First-principles data

crystal; symmetry; system; functional; volume per atom [Å^3/atom]; measured
Hf3Ru2N5; Immm; -; DFT-PBE; 11.1; -
MnFeF5; C2/c; -; PBE+U; 13.7; -
GeSi₂N₄; No. 6; biaxial ε_∥ = -2.4%, (001) plane; PET-OMat-S (machine-learned potential); 10.9; -
KI; No. 221; -; DFT-PBEsol; 37.9; KI (Fm-3m): volume 43.78 Å³/atom (diffraction)
AlSc₄N₅; No. 166; uniaxial strain ∥ [0001]: +1.2%; DFT-PBEsol; 10.7; -
VO2; I4/mmm; -; DFT (r2SCAN); 23.3; VO2 (P21/c): volume 9.79 Å³/atom (diffraction)
Ir₂RuWO₈; No. 65; biaxial ε_∥ = -3%, (100) plane; DFT (r2SCAN); 10.5; -
SnCd₂Se₃; No. 164; -; DFT (r2SCAN); 24.4; -
SnSiGe₂; No. 160; biaxial ε_∥ = +3%, (0001) plane; DFT-PBEsol; 26.2; -
Al₂MnVB₂; No. 38; -; PET-OMat-S (machine-learned potential); 10.6; -
AlIn2GaAs4; P-42m; -0.8% uniaxial strain along [001]; DFT-PBEsol; 25.3; -
CaSn2ZnS4; P4mm; at 2 GPa; r²SCAN+rVV10; 22.0; -
CuLaO₃; No. 221; Pm-3m starting model; DFT (r2SCAN); 11.3; CuLaO3 (P4/mmm): volume 11.59 Å³/atom (diffraction)
chlorargyrite (AgCl); -; biaxial ε_∥ = -1%, (111) plane; DFT-PBE; 21.9; unstrained AgCl (Fm-3m): volume 21.33 Å³/atom (diffraction)
ZnNaCO₃F; No. 187; -; PBE+D3; 11.6; -
Ir2Cu3Al3; P-6m2; at 6 GPa; MACE-MPA-0 (machine-learned potential); 14.3; -
CsCl-type AgCd; -; -; vdW-DF-C09; 18.1; volume 18.46 Å³/atom (diffraction)
pyrite-type TiO₂; -; -; vdW-DF-C09; 9.5; TiO2 (P42/mnm): volume 10.39 Å³/atom (diffraction)
Hg₂Cd₄STe₅; No. 156; uniaxial strain ∥ [0001]: -2%; Stillinger-Weber (force field); 31.9; -
NaCl-type YSe; -; -; DFT-PBE; 24.0; volume 23.76 Å³/atom (diffraction)
Ge₄SnS₃Te₂; No. 107; -; SevenNet-0 (machine-learned potential); 25.4; -
CuCo; No. 187; biaxial ε_∥ = -2.4%, (112̄0) plane; DFT-PBEsol; 10.7; -
InGaO3; C2/m; -; SevenNet-0 (machine-learned potential); 12.1; InGaO3 (P63/mmc): volume 11.42 Å³/atom (diffraction)
VAsO5; Pmn21; -0.75% biaxial strain in the (001) plane; PET-OMat-S+D3(BJ) (machine-learned potential); 13.1; unstrained VAsO5 (P21/c): volume 11.92 Å³/atom (298 K, diffraction)